Computed values

| compound | symmetry | system | functional | remark | result | measured |
|---|---|---|---|---|---|---|
| O<sub>6</sub>SnSrZr<sub>2</sub> | R3 | under 16 GPa | DFT (PBEsol) | - | volume per atom 13 Å3/atom | - |
| CdPd5Zn2 | I4/mmm | - | DFT (r2SCAN) | - | volume per atom 15 Å3/atom | - |
| BaO<sub>4</sub>Tl<sub>2</sub> | Cmcm | +0.5% [001] uniaxial strain | PET-OMAD-S (machine-learned potential) | - | E<sub>strained</sub> − E<sub>unstrained</sub> 0.116 meV per atom; uniaxial tensile stress (negative in compression) 0.470 GPa | - |
| Cu<sub>2</sub>InBSe<sub>4</sub> | Fmm2, orthorhombic | - | r²SCAN0 | - | photon energy at which the absorption coefficient reaches 10 μm⁻¹ 2.077 eV; power reflection coefficient at 589 nm 27.15 %; n(589 nm) 3.086; Im(ñ) at 589 nm 0.500; n(193 nm) 2.570; Im(ñ) at 193 nm 2.078 | - |
| lead sulfide | P6<sub>3</sub>mc | constrained to the PbSe lattice | LC-ωPBE | - | calculated E<sub>g</sub> 4.9 eV | unstrained PbS (Fm-3m): band gap = 0.41 eV (bulk) |
| CrMn<sub>8</sub>VZr<sub>6</sub> | I4/mmm | - | DFT (PBEsol) | doubtful | theoretical density 7.820 g cm⁻³; average nearest-neighbor distance 2.621 Å; a 4.322 Å; lattice constant c 24.78 Å; average distance from the Zr site to its first coordination shell 2.825 Å | - |
| auricupride (AuCu<sub>3</sub>) | - | - | OFR2 | - | volume per atom 13 Å3/atom | volume = 13.08 Å³/atom (diffraction) |
| TbPtC2 | Amm2 | -2% uniaxial strain along [100] | DFT (r2SCAN) | doubtful: the cells may be in different spin or electronic states, so their differences needn't come from the stated change | electronic density of states near the Fermi level (within about 0.2 eV) 1.159 states/eV per atom; mean carrier speed at the Fermi energy 1.067 10⁵ m/s; spin polarization near the Fermi level -85.12 %; largest single-site spin moment (m<sub>max</sub>) 5.688 μB | - |